Simulation summary

Compound & Space group & Case & Theory & Remark & Result & experiment \\
\hline
GeBiGaSe$_{4}$ & I$\bar{4}$m2, #119 & - & r2SCAN & - & density of electronic states g(E) within roughly 0.2 eV on either side of the Fermi level 0.130 states/eV per atom & - \\
ZrSi$_{4}$C$_{5}$ & R3m, #160 & - & PBE & - & lowest optical-branch frequency at the BZ center (negative for an imaginary mode) 47.01 cm^-1 & - \\
tungsten disulfide (WS$_{2}$) & - & freestanding sheet & PBE & - & IP 5.71 eV & - \\
TaVS5 & I4mm & - & PET-MAD-S 1.6 (machine-learned potential) & without LO-TO splitting & maximum zone-center phonon frequency (no LO-TO splitting) 467 cm^-1 & - \\
Fe2CoNi & P4/mmm & - & PBEsol & doubtful: it includes the strain energy of another functional's geometry & formation energy from the elements 0.13 eV per atom & - \\
Bh CoPt & P-6m2 & - & LAK & - & calculated E$_{gap}$ 0.00 eV & CoPt (phase not stated): band gap = 0 eV (metallic, no gap) \\
Pt$_{3}$ISn$_{2}$N & R3m, #160 & - & PBEsol & - & formation energy from the elements 0.02 eV per atom & - \\
ZnTe & P63mc & - & PBEsol & - & average volume per atom 27.9 Å³/atom & ZnTe (F-43m): volume = 28.08 Å³/atom (diffraction) \\